Simulation summary

As measured, Fe3Al (Fm-3m) has a bulk modulus of 147 GPa (sound velocities).
Q: What does r²SCAN, Reuss's bound at 300 K give for L12 Fe$_3$Al?
A: The r2SCAN Reuss-averaged bulk modulus at 300 K is 155.6 GPa.

Task: estimate the r²SCANh result for Mg$_3$TeO$_6$ in R$\bar{3}$, no. 148.
Answer: calculated band gap E$_g$ 5.05 eV

Q: What does r2SCAN give for Fe$_5$Ni$_2$ in I4/mmm, no. 139 (remark: the magnetic order is undecided)?
A: The net spin moment is 2.16 μB per atom.

Q: What does Boltzmann equation in r²SCAN give for rhombohedral Al$_4$C$_3$?
A: The off-diagonal share of the lattice thermal conductivity at 300 K from r2SCAN Boltzmann transport is 1.20 %, the r2SCAN anisotropy ratio (max/min) of the lattice thermal conductivity κ$_L$ at 300 K is 1.01, the lattice thermal conductivity along the least conductive direction at 300 K (r2SCAN) is 28.22 W/(m·K), the mean phonon Γ/ω (r2SCAN, 300 K) is 1.2 % and the direction-averaged lattice contribution to the thermal conductivity at 300 K from Boltzmann transport theory at the r2SCAN level is 28.42 W/(m·K).

Q: What does r²SCAN+rVV10 give for CuSn2As3 in Cc?
A: The density is 5.77 g/cc, the decomposition energy (negative if stable) is -27 meV atom⁻¹, the cohesive energy is 3.47 eV/atom and the total DOS at the Fermi energy is 0.01 per eV per atom.

Task: estimate the r²SCAN+DMFT at 600 K with no U on the anions, paramagnetic, from the conductivity under 0.5 eV result for Sc$_2$TiGeN$_2$ in P6$_3$/mmc, no. 194 (double counting: following, bands: r2scan, kelvin: 600, wavelength: 5000).
Answer: DMFT plasma frequency from the optical conductivity below 0.5 eV 4.65 eV

Task: estimate the an optimally tuned hybrid (PBE-based, with a spin-orbit correction) result for (CH$_3$NH$_3$)$_2$HgCl$_4$ in Cmce, no. 64.
Answer: calculated E$_g$^dir − E$_g$ (optimally tuned hybrid) 0.00 eV

Q: What does r²SCAN+rVV10 give for BaAu2Sn2 in P4/nmm?
A: The spin polarization of the current (negative for minority spin) is 0.00 %, the rms group velocity of electrons at the Fermi energy is 7.85 10⁵ m/s, the smallest unscreened plasma frequency for any polarisation direction is 3.67 eV, the electron mean free path–resistivity product λρ_0 is 16.0 10⁻¹⁶ Ω m², the (ρλ)_min (best transport axis) is 12.9 10⁻¹⁶ Ω m² and the ρλ figure of merit along the least favorable axis is 30.6 10⁻¹⁶ Ω m².

Q: What does r2SCAN give for the (30-31) surface of LiHg3 in P63/mmc?
A: The work function Φ is 3.97 eV.

Q: What does QSGW with the vertex give for RbKP$_3$ in Fmmm, no. 69?
A: The E$_g$ (QSGW with vertex corrections) is 2.11 eV and the lowest direct QP bandgap (QSGW incl. vertex correction) is 2.11 eV.

Task: estimate the HSE06 result for Na$_2$Sb$_4$O$_{11}$ in R$\bar{3}$c, no. 167.
Answer: formation energy -1.48 eV/atom

Task: estimate the HSE06 result for LaGeSbO$_6$ in P312, no. 149.
Answer: calculated minimum vertical gap between the valence and conduction bands 5.72 eV and calculated band-gap energy (incl. SOC) 5.52 eV

Q: What does r2SCAN give for a (102)-oriented surface of NaBaNb$_2$O$_6$ in P4/mmm, no. 123?
A: The surface energy is 1.15 J m-2.

Task: estimate the DD-r²SCANH with spin-orbit coupling result for Li$_2$ZnNb$_4$O$_{12}$ in P1, no. 1.
Answer: calculated band gap E$_g$ 5.32 eV

Q: What does r2SCAN give for NaAg$_6$Al$_6$ in Immm, no. 71?
A: The calculated band gap E$_g$ is 0.00 eV.

Q: What does strained cells' levels (r²SCAN, without spin-orbit coupling) give for zinc-blende BePo (temperature: 600, bands: hse06, carriers: holes, doping: 19)?
A: The deformation potential E$_{def}$ of the valence band is 2.0 eV.

Task: estimate the r²SCAN+rVV10 result for a (20$\bar{1}$)-oriented surface of SrPd$_3$Bi$_2$ in C2/m, no. 12.
Answer: work function Φ 2.96 eV

Q: What does r2SCAN give for a (331)-oriented surface of PtAu$_7$ in Fm$\bar{3}$m, no. 225?
A: The surface energy is 1.16 J m-2.

Q: What does derived from AMSET without the carriers' screening of phonons (r²SCAN's bands fitted to HSE06's, with spin-orbit coupling), and from the phonons' Boltzmann equation (r²SCAN+rVV10) give for CuAlTe2 in I-42d?
A: The n-type zT_max at 600 K with κ$_{lat}$ extrapolated from 300 K is 0.38.

Task: estimate the r²SCAN+U with the gap of HSE06, with independent particles result for MgMnFeTaO$_6$ in R3, no. 146.
Answer: thin-film extinction coefficient (k) at λ = 365 nm 0.17 and refractive index n of the film at 365 nm 2.15

Experimentally, ErMnO3 (P63cm) has a volume of 12.32 Å³/atom (293 K, diffraction).
Task: estimate the r²SCAN+U result for ErMnO$_3$ in Pnma, no. 62.
Answer: volume per atom 11.1 A^3/atom

Q: What does r2SCAN give for a (110)-oriented surface of γ-MgAgSb?
A: The work function Φ is 4.16 eV.

Q: What does r²SCAN+rVV10 give for monoclinic MnSb$_2$S$_4$?
A: The r2SCAN BTE mean free path Λ$_{50}$ at 50% thermal conductivity accumulation at 300 K is 16.9 nm and the 4ph scattering rate Γ$_{4ph}$ normalised by the total rate for heat-carrying modes at 300 K (BTE with r2SCAN force constants) is 8.0 %.

Task: estimate the r2SCAN result for a (10$\bar{1}$2)-oriented surface of La$_2$GdO$_3$ in P$\bar{3}$m1, no. 164.
Answer: surface energy 0.88 J m-2

Q: What does r²SCAN+rVV10 give for a (211)-oriented surface of Al$_2$PbTe in I$\bar{4}$2d, no. 122?
A: The surface energy is 0.58 J m-2.

Q: What does r2SCAN give for TiAl$_3$C$_3$ in P6$_3$/mmc, no. 194?
A: The G-modulus is 146 GPa and the Young's modulus is 351 GPa.

Q: What does r²SCAN with independent particles and HSE06's gap give for CdSnAsP in I2$_1$2$_1$2$_1$, no. 24?
A: The polarization anisotropy of the absorption onset is 0.12 eV, the high-frequency dielectric constant ε$_∞$ in the independent-particle approximation is 11.30, the photovoltaic efficiency limit for an absorber thickness of 500 nm is 22.3 % and the linear absorption coefficient at a wavelength of 589 nm is 12.34 per μm.

Task: estimate the HSE06 result for breyite (CaSiO3) in P-1.
Answer: calculated minimum vertical gap between the valence and conduction bands 6.66 eV

Task: estimate the isotropic Eliashberg theory in r²SCAN result for In$_3$Se$_4$ in R$\bar{3}$m, no. 166.
Answer: r2SCAN-based isotropic Migdal–Eliashberg critical temperature corrected for spin-orbit interaction where applicable 1.9 K

Q: What does r²SCAN, with independent particles give for La7Sn3N2 in Cmmm?
A: The thin-film extinction coefficient (k) at λ = 193 nm is 1.90 and the refractive index n of the film at 193 nm is 1.02.

Q: What does r²SCAN, with independent particles give for TaRuSi in Ima2, no. 46?
A: The thin-film extinction coefficient (k) at λ = 365 nm is 3.06 and the refractive index n of the film at 365 nm is 3.16.

Task: estimate the HSE06 result for TlLaS2 in R-3m.
Answer: calculated minimum vertical gap between the valence and conduction bands 3.19 eV